PET-MAD-S 1.6 (machine-learned potential) predicts that Na6ZnGa2 (No. 12) has a formation energy of -0.05 eV/atom.

AM05 gives CsLiCrO4 (No. 216) a mean electron effective mass of 3.11 m_e.

TPSS predicts that β-Sn (under biaxial strain of +1.5% in the (001) plane) has a volume of 28.1 Å³/atom. Measurements on unstrained Sn (I41/amd) find a volume of 27.05 Å³/atom (diffraction).

PBEsol gives a two-dimensional crystal of NbSSe a mean distance to the nearest neighbour of 2.499 Å, a height between the outermost atoms of 3.220 Å, a lattice constant a of 3.360 Å and a mean distance from the Nb site to its 6 nearest neighbours of 2.523 Å.

PBEsol predicts that BaPbSn2O6 (No. 38) (under biaxial strain of -0.5% in the (001) plane) has a calculated smallest direct gap of 1.802 eV.

PBE predicts that YScV2O6 (No. 164) has a density of states within about 0.2 eV of the Fermi level of 0.319 states/eV per atom, a spin polarisation near the Fermi level of 50.48 % and a largest spin moment on one atom of 1.484 μB.

PBE predicts that CoAl7 (No. 47) (under biaxial strain of +1% in the (001) plane) has a volume of 15.3 Å³/atom.

PBEsol gives SnCdF4 (No. 166) (remark: without LO-TO splitting) a highest zone-center phonon frequency of 332 cm-1.